First-principles data

Q: What does PET-MAD-S 1.6 (machine-learned potential) give for AuMg2N (space group R3m) (remark: without LO-TO splitting)?
A: The highest phonon wavenumber at q = 0 (without LO–TO splitting) is 515 1/cm.

Q: What does r²SCAN give for MgRuPdIn (space group F-43m) (-2.4% biaxial strain in the (111) plane) (remark: without LO-TO splitting)?
A: The highest phonon wavenumber at q = 0 (without LO–TO splitting) is 304 1/cm.

Task: estimate the r²SCAN result for In5N2PSbAs (space group Cm) (remark: without LO-TO splitting).
Answer: highest phonon wavenumber at q = 0 (without LO–TO splitting) 488 1/cm

Q: What does SG4 give for In4As2PSb (space group I-4) (remark: without LO-TO splitting)?
A: The highest phonon wavenumber at q = 0 (without LO–TO splitting) is 294 1/cm.

Task: estimate the rVV10 result for Pt3TeS2Se3 (space group Cm) (-1% uniaxial strain along [010]) (remark: without LO-TO splitting).
Answer: highest phonon wavenumber at q = 0 (without LO–TO splitting) 292 1/cm

Task: estimate the rVV10 result for LiI (space group P-3m1) (-1% uniaxial strain along [1-100]) (remark: without LO-TO splitting).
Answer: highest phonon wavenumber at q = 0 (without LO–TO splitting) 292 1/cm
Experiment gives LiI (Fm-3m) a highest zone-centre phonon of 144 cm⁻¹ (film, far-infrared transmission).

Q: What does r²SCAN give for Pb4SSe2Te (space group P2/m) (+1.6% biaxial strain in the (001) plane) (remark: without LO-TO splitting)?
A: The highest phonon wavenumber at q = 0 (without LO–TO splitting) is 160 1/cm.

Q: What does GGA-PBEsol give for Ra2SrWO6 (space group C2/m) (remark: without LO-TO splitting)?
A: The highest phonon wavenumber at q = 0 (without LO–TO splitting) is 798 1/cm.

Q: What does r²SCAN give for orthorhombic CuSrO2 (at 2.5 GPa) (remark: without LO-TO splitting)?
A: The highest phonon wavenumber at q = 0 (without LO–TO splitting) is 586 1/cm.
Experiment gives CuSrO2 (Cmcm) at ambient pressure a highest zone-centre phonon of 580 cm⁻¹ (single crystal, polarized far-infrared reflectivity fit).

Task: estimate the GGA-PBEsol result for La2Ag4ZnIn3 (space group Amm2) (+6.75% shear strain between [100] and [010]) (remark: without LO-TO splitting).
Answer: highest phonon wavenumber at q = 0 (without LO–TO splitting) 230 1/cm

Task: estimate the r²SCAN result for Hf2Ge (space group I4/mcm) (-3% biaxial strain in the (001) plane, other dimensions held) (remark: without LO-TO splitting).
Answer: highest phonon wavenumber at q = 0 (without LO–TO splitting) 270 1/cm

Q: What does DFT-LDA give for PtI2Br2 (space group P2/m) (remark: without LO-TO splitting)?
A: The highest phonon wavenumber at q = 0 (without LO–TO splitting) is 208 1/cm.